When BeZnS2 (P3m1) is calculated with r²SCAN+rVV10, the volume is 16.8 Å³ per atom.

We ran DFT-PBEsol on InP (under biaxial strain of +0.75% in the (111) plane) and found that its volume is 25.6 Å³ per atom. Experiment gives unstrained InP (F-43m) a volume of 25.03 Å³/atom (diffraction).

We ran DFT-r2SCAN on Y2Si (R-3m) and found that its volume is 30.2 Å³ per atom.

We ran DFT-PBEsol on AlCu (P4/nmm) and found that its volume is 13.3 Å³ per atom. Measurements on AlCu (C2/m) find a volume of 14.03 Å³/atom (diffraction).

We ran PW91 on alpha-GeTe (R3m) (+1% biaxial strain in the (0001) plane) and found that its volume is 28.3 Å³ per atom. Measurements on unstrained GeTe (Fm-3m) find a volume of 26.81 Å³/atom (diffraction).

We ran vdW-DF-C09 on HfPtSi (F-43m) and found that its volume is 18.5 Å³ per atom. Experimentally, HfPtSi (Pnma) has a volume of 15.91 Å³/atom (diffraction).

We ran DFT-PBEsol on tetragonal SrC2 (I4/mmm) and found that its volume is 18.4 Å³ per atom. In experiments on it, the volume is 19.09 Å³/atom (diffraction).

We ran rigid-ion Morse (force field) on MgO (under biaxial strain of -2.4% in the (111) plane) and found that its volume is 9.2 Å³ per atom. Experimentally, unstrained MgO (Fm-3m) has a volume of 9.33 Å³/atom (diffraction).

We ran PET-MAD-S 1.6 (machine-learned potential) on lonsdaleite Si (P = 2 GPa) and found that its volume is 19.8 Å³ per atom. In the lab, Si (Fd-3m) at ambient pressure shows a volume of 20.02 Å³/atom (diffraction).

We ran PET-OMat-S (machine-learned potential) on Ba2N (R-3m) (at 1 GPa) and found that its volume is 32.8 Å³ per atom. Experimentally, Ba2N (R-3m) at ambient pressure has a volume of 35.03 Å³/atom (293 K, diffraction).

We ran PET-OMAD-S (machine-learned potential) on defect chalcopyrite CdGa2Te4 (I-4) and found that its volume is 31.3 Å³ per atom. In experiments on CdGa2Te4 (I-4), the volume is 31.32 Å³/atom (diffraction).

When Sr2HgN2 (I4/mmm) is calculated with PW91, the volume is 20.4 Å³ per atom.